In experiments on unstrained C (P63/mmc), the volume is 5.66 Å³/atom (diffraction). We ran LCBOP (force field) on hexagonal diamond (C) (+1% biaxial strain in the (0001) plane) and found that its volume is 5.8 Å³ per atom. When SnPb2CGe2 (#119) is calculated with AM05, the density of states within about 0.2 eV of the Fermi level is 0.272 states/eV per atom.